First-principles data

formula  symmetry  system  functional  remark  result  experimental value
Fe2TiO5 (ferric titanate)  C2/c  -  DD-r2SCANH  -  calculated maximum gap around the Fermi energy 2.495 eV; calculated gap between the highest occupied and lowest unoccupied levels 2.495 eV; largest single-site spin moment (m_max) 3.947 μ_B  Fe2TiO5 (Cmcm): band gap 2.2 eV
rubidium lithium yttrium chloride (RbLi2YCl6)  R-3  -  r²SCAN  -  calculated maximum gap around the Fermi energy 5.809 eV; calculated gap between the highest occupied and lowest unoccupied levels 5.809 eV  -
demicheleite-(Cl) (bismuth sulfochloride)  -  Sb(S), 25% Sb  r2SCAN+D3(BJ)  -  calculated maximum gap around the Fermi energy 1.095 eV; calculated gap between the highest occupied and lowest unoccupied levels 0.000 eV  undoped BiSCl (SbSI type, Pnma): band gap 1.89 eV
LiNbO2 (lithium niobite)  P6_3/mmc  Si(O), 1 in 16  HSE  -  calculated maximum gap around the Fermi energy 1.506 eV; calculated gap between the highest occupied and lowest unoccupied levels 0.475 eV  -
Cu4Ga3AlSe8  P1  As substituting for Se (site 4 of 8), 1 in 16  HSE  -  calculated maximum gap around the Fermi energy 1.263 eV; calculated gap between the highest occupied and lowest unoccupied levels 0.000 eV  -
Ga3Al4P7  R3  neutral P-on-Al antisite (site 2 of 2), 28-atom cell  DSH  -  calculated maximum gap around the Fermi energy 1.395 eV; calculated gap between the highest occupied and lowest unoccupied levels 0.750 eV  -
Ca2GeP2  Cmc2_1  -  r2SCAN+D3(BJ)-ATM  -  calculated maximum gap around the Fermi energy 0.372 eV; calculated gap between the highest occupied and lowest unoccupied levels 0.372 eV  -
Cd6HgS5Se2  R3m  -  r²SCAN  -  calculated maximum gap around the Fermi energy 0.528 eV; calculated gap between the highest occupied and lowest unoccupied levels 0.528 eV  -
orthorhombic copper germanate  -  -  HISS  not the ground state  calculated maximum gap around the Fermi energy 4.370 eV; calculated gap between the highest occupied and lowest unoccupied levels 4.370 eV; largest single-site spin moment (m_max) 0.800 μ_B  optical gap 3.5 eV (roughly, at an unstated temperature, from the absorption edge)
Zn4S3Se  Cm  V(S)^{0} (site 1 of 6), 32-atom cell  HSE  -  calculated maximum gap around the Fermi energy 2.316 eV; calculated gap between the highest occupied and lowest unoccupied levels 2.316 eV  -
strontium bismuth oxide (SrBi2O4)  C2/m  -  EV93  -  calculated maximum gap around the Fermi energy 2.953 eV; calculated gap between the highest occupied and lowest unoccupied levels 2.953 eV  -
wurtzite CdSe  P63mc  Ti substituting for Cd, 25% Ti  r2SCAN+SOC  -  calculated maximum gap around the Fermi energy 1.370 eV; calculated gap between the highest occupied and lowest unoccupied levels 0.000 eV  undoped CdSe (wurtzite, P63mc): band gap 1.73 eV